Calculated properties

| Compound | Symmetry | Theory | Band gap at 300 K in r2SCAN+rVV10 [eV] | measured |
|---|---|---|---|---|
| Mg3CdTe4 | P-43m | DFT-r2SCAN | 2.17 | Mg3CdTe4 (alloy, F-43m): band gap = 2.8 eV (film) |
| ordered Mg0.5Cd0.5Se | R3m, No. 160 | DFT-r2SCAN | 1.61 | - |
| zinc-blende CdTe | F-43m | DFT-r2SCAN | 1.04 | band gap = 1.44 eV |
| ordered Ga0.875Al0.125Sb | F-43m, No. 216 | DFT-r2SCAN | 0.47 | - |